How well do first-principles methods describe C4H8AgNO4S2 (P21/c)?

Volume. Calculations give 10.06 Å³/atom with r²SCAN+rVV10. In the lab it is 10.65 Å³/atom (296 K, diffraction).